DFT results

| Crystal | Space group | System | lab value | Theory | Remark | V/N [Å³/atom] |
|---|---|---|---|---|---|---|
| Ta-Ni-Pt compound Ta6NiPt | No. 200 | - | - | BEEF-vdW | - | 17.1 |
| M-type LuTaO4 | No. 15 | (001)-plane biaxial strain: -0.8% | unstrained LuTaO4 (P2/c): volume = 11.92 Å³/atom (diffraction) | DFT-PBEsol | - | 11.6 |
| zinc tungsten oxide ZnWO4 | No. 13 | - | volume = 11.07 Å³/atom (293 K, diffraction) | PET-OMAD-S (machine-learned potential) | - | 10.9 |
| MgCdZnSe3 | P63mc | - | - | r2SCAN+rVV10 | - | 25.6 |
| Cu2AlBSe4 | No. 82 | - | - | HSEsol | - | 18.8 |
| Zr-Co-Ir-In compound Zr2CoIr3In2 | No. 21 | (010)-plane biaxial strain: +2% | - | DFT-PBEsol | - | 16.6 |
| Hf3V3C2N4 | No. 156 | - | - | DFT-PBEsol | - | 10.1 |
| Nb-Cu compound NbCu | No. 123 | - | - | BEEF-vdW | - | 15.2 |
| vanadium molybdenum niobium sulfide VMoNbS6 | No. 8 | (001)-plane biaxial strain: -1% | - | r2SCAN+D3(BJ) | - | 17.7 |
| cadmium telluride CdTe | - | ε_[001] = +3%, uniaxial | unstrained CdTe (F-43m): volume = 34.01 Å³/atom (diffraction) | DFT (LDA) | - | 33.4 |
| Ge7C | Amm2 | +1.6% biaxial strain in the (001) plane | - | HSE12 | - | 20.2 |
| Nb-Ni compound NbNi2 | No. 191 | at 12 gigapascals | - | MS0 | - | 12.1 |
| TeSe2 | No. 5 | ε_[010] = -0.8%, uniaxial | - | HSE06+D3 | - | 30.3 |
| Al7NP6 | No. 119 | - | - | hybrid DFT (HSE06) | - | 18.6 |
| Cu-Co-Pt-Ni compound Cu2Co2PtNi | No. 123 | - | - | hybrid DFT (HSE06) | doubtful | 13.0 |
| Ta-Pt compound TaPt5 | No. 12 | (001)-plane biaxial strain: +3% | - | vdW-DF-C09 | - | 15.8 |